First-principles data

[PBEsol] Ba2BiPO2Te3 [Cm]: calculated energy band gap = 0.82 eV
[PBEsol+SOC] GdCo2Ge2 [I4/mmm], +3% shear strain between [001] and [100]: net magnetization = 0.00 μB/atom
[r2SCAN] NiFe3 [Immm]: density of electronic states g(E) within roughly 0.2 eV on either side of the Fermi level = 0.721 states/eV per atom, mean carrier speed at the Fermi energy = 3.615 10⁵ m/s, spin polarisation of the electronic states near the Fermi level = -63.02 %, maximum site-projected spin moment = 2.873 μB
[HSE06] ZnMoO4 [C2/c]: calculated energy band gap = 4.08 eV; vs lab value: ZnMoO4 (P2/c): optical gap 3.17 eV (at an unstated temperature, by optical absorption, on a powder of microcrystals)
[PBEsol] MgCdB4 [Pmma]: mean atomic volume = 10.1 A^3/atom
[SevenNet-l3i5 (machine-learned potential)] Al5Cu2NiCo2 [Cm]: mean atomic volume = 13.4 A^3/atom
[r2SCAN+D3(BJ)] PbH3Br [Cmc2_1]: mean atomic volume = 19.3 A^3/atom
[PBEsol] ZnRb2F2I2 [I4/mmm]: heat of formation = -1.84 eV atom⁻¹
[WC] WTiCs2N4 [I-4]: heat of formation = -1.20 eV atom⁻¹
[PET-MAD-S 1.6 (machine-learned potential)] SnAlLaCa [Amm2], on the lattice of CaLaGaSn: bulk modulus K = 54 GPa
[OFR2] ordered LaAs0.5Sb0.5 [P4/mmm]: calculated energy band gap = 0.00 eV
[PBEsol] VNbZrN3 [Imm2], -2.4% biaxial strain in the (001) plane: net magnetization = 0.01 μB/atom
[r2SCAN] SrBa3Ge2O6 [P-3m1], +2% biaxial strain in the (10-10) plane, other dimensions held: orientationally averaged effective hole mass (harmonic average) = 1.027 m0, strain energy = 6.820 meV per atom, ⟨σ∥⟩ (tension positive) = 2.763 GPa
[r2SCAN+rVV10] Mo3S5Se [R3]: mean atomic volume = 19.1 A^3/atom
[GFN1-xTB (tight binding)] GeSi5 [R32]: mean atomic volume = 22.4 A^3/atom
[r2SCAN] Ta5Zr3N8 [Amm2]: calculated energy band gap = 0.00 eV
[r2SCAN] Au4SnGeSb2 [P2/m]: unit-cell parameter a = 6.733 Å, b-axis length = 4.033 Å, c = 6.956 Å, ρ = 11.46 g/cc, nearest-neighbor distance averaged over all atoms = 2.763 Å
[r2SCAN] Zn2Si2PSb2As [C2], +4.5% biaxial strain in the (001) plane, other dimensions held: strain energy = 43.51 meV per atom, ⟨σ∥⟩ (tension positive) = 5.938 GPa
[SevenNet-l3i5 (machine-learned potential)] FeCoPdNi [P2/m]: polycrystalline shear modulus in the Voigt-Reuss-Hill approximation = 65.95 GPa, polycrystalline Young's modulus (Hill) = 177.7 GPa, isotropic Poisson ratio (VRH) = 0.347, polycrystalline longitudinal elastic wave velocity vl = 5.474 km s⁻¹, transverse elastic wave velocity in the polycrystal = 2.647 km s⁻¹, Debye temperature from elastic wave velocities = 383.2 K
[SCAN] In2CN2O2 [P6_3/mmc] (remark: doubtful): orientationally averaged effective hole mass (harmonic average) = 1.399 m0
[r2SCAN] ZrAl2BaO6 [R-3]: conduction-band effective mass = 0.63 m0
[PBEsol] PbCdSSe [R3m]: mean atomic volume = 23.9 A^3/atom
[PBEsol] Pb3Mg3Se5Te [P3m1], on the lattice of Mg3Cd3Se5Te: orientationally averaged effective hole mass (harmonic average) = 0.717 m0
[rVV10] C14H12N2S4 [P-1], at 2 GPa: min. optical phonon freq. at Γ (imag. as negative) = 66.07 cm^-1